Mg2BaP2 (#164) (+2.25% biaxial strain in the (0001) plane) was studied in HSE06@PBE, where its calculated minimum direct band gap equals 2.617 eV.

AlSc2N3 (#164) (+3% uniaxial strain along [1-100], other dimensions held) was studied in MACE-MPA-0 (machine-learned potential) (remark: without LO-TO splitting), where its top zone-centre optical mode equals 662 1/cm.

Measurements on In0.5Ga0.5N (alloy, wurtzite, P63mc) find a band gap of 1.75 eV (film, 295 K, optical absorption). Within HSE06@PBE, InGaN2 (Pmn21) (-2% uniaxial strain along [010]) is found to have a calculated minimum direct band gap of 1.351 eV.

When SrSi (Cmcm) is measured, the volume is 27.64 Å³/atom (diffraction). Within PBE, CrB-type SrSi is found to have a V/N of 27.8 A^3/atom.